Computed values

r2SCAN predicts that NaLiTe [P4/nmm] has an electron band mass of 0.46 m0.
PBEsol gives V₄Ni [C2/m] (-3% biaxial strain in the (001) plane) a calculated VBM–CBM gap of 0.00 eV.
PBEsol gives YScGaN₃ [P3m1] a calculated minimum direct band gap of 1.726 eV.
PET-OMAD-S (machine-learned potential) gives ordered Si₀.₅Ge₀.₅ [P4̄m2] an E_form of 0.01 eV atom⁻¹.
PBEsol predicts that Ta₃Pt [Pm3̄n] has a volume per atom of 16.9 Å^3/atom.
r2SCAN predicts that GaSbO₄ [P2/c] has a mean high-frequency relative permittivity of 4.179 and a long-wavelength index of refraction (isotropic average) of 2.044.
r2SCAN+SOC gives LaAuZn₃ [I4mm] an E_form of -0.51 eV atom⁻¹.
PET-OMat-S (machine-learned potential) gives Zr₂Co₂Au [Immm] a shear modulus (VRH average) of 34.56 GPa, a modulus of elasticity (Hill average) of 96.20 GPa, a ν_VRH of 0.392, a longitudinal sound velocity vl (polycrystalline) of 4.409 km/s, a transverse acoustic velocity vT in polycrystalline form of 1.861 km/s and a θD from elastic constants of 245.8 K.
HSE06 predicts that Pb₃CdSnS₅ [R3m] (+1% uniaxial strain along [0001], other dimensions held) has a calculated minimum direct band gap of 0.823 eV, a strain energy Es of 0.698 meV atom⁻¹ and a σ_uniaxial (tensile > 0) of 0.907 GPa.
HISS predicts that MgScRhSn [F4̄3m] has a volume per atom of 18.4 Å^3/atom.
r2SCAN predicts that zinc-blende ZnS (+0.5% biaxial strain in the (111) plane) has a calculated VBM–CBM gap of 2.66 eV. When unstrained ZnS (β, F-43m) is measured, the band gap is 3.6 eV (0 K).
PET-OMat-S (machine-learned potential) gives Sn₂Ge₇Si₃ [P3m1] (+1.5% shear strain between [1-100] and [11-20]) (remark: without LO-TO splitting) a highest phonon wavenumber at q = 0 (without LO–TO splitting) of 428 1/cm.
LDA predicts that ordered In₀.₅Ga₀.₅S [P3m1] (remark: without LO-TO splitting) has a highest phonon wavenumber at q = 0 (without LO–TO splitting) of 330 1/cm.
r2SCAN gives CaPN [P2₁/m] a shear modulus (VRH average) of 45.18 GPa, a modulus of elasticity (Hill average) of 113.6 GPa, a ν_VRH of 0.257, a longitudinal sound velocity vl (polycrystalline) of 6.985 km/s, a transverse acoustic velocity vT in polycrystalline form of 3.993 km/s and a θD from elastic constants of 517.6 K.
PBEsol gives TaAgNiCu [I-4m2] (on the lattice of TaRhNiCu) an average DOS within approximately ±0.2 eV of the Fermi level of 1.014 states/eV per atom, an average electron speed at the Fermi level of 1.856 10⁵ m/s, a maximum spin magnetic moment on a single atom of 0.000 μ_B, a ħω_p (directional average) of 3.129 eV, a ħω_p,ab of 3.245 eV and an unscreened plasma frequency along c of 2.883 eV.
optB88-vdW predicts that HfMoN [P4/nmm] has an E_form of -1.40 eV atom⁻¹.
HSE06 predicts that BeCd₃Se₄ [I4̄2m] has a calculated VBM–CBM gap of 2.02 eV.
SOGGA predicts that ZrAgAl [P6̄m2] (+0.75% uniaxial strain along [0001]) (remark: without LO-TO splitting) has a highest phonon wavenumber at q = 0 (without LO–TO splitting) of 321 1/cm.
rSCAN gives IrRhCdAl [F4̄3m] an E_form of -0.45 eV atom⁻¹.
PET-OMAD-S+D3(BJ) (machine-learned potential) predicts that reidite (ZrSiO₄) [I4₁/a] (+0.8% biaxial strain in the (001) plane) (remark: without LO-TO splitting) has a highest phonon wavenumber at q = 0 (without LO–TO splitting) of 868 1/cm. As measured, unstrained ZrSiO4 (I41/a) has a highest zone-centre phonon of 887 cm⁻¹ (298 K, Raman).
r2SCAN gives ordered In₀.₂Ga₀.₈Sb [R3m] (at 3 GPa) a lowest zone-center optical phonon frequency (negative if imaginary) of 28.40 1/cm.
PBEsol predicts that BaTiNb₂O₈ [C2/m] has an E_form of -2.86 eV atom⁻¹.
HSE06 gives InGa₂AlSb₂As₂ [Cm] (-3% uniaxial strain along [001]) a lowest zone-center optical phonon frequency (negative if imaginary) of 50.05 1/cm.
r2SCAN predicts that ordered In₀.₄Al₀.₆P [I4̄m2] has a bulk elastic modulus of 82 GPa.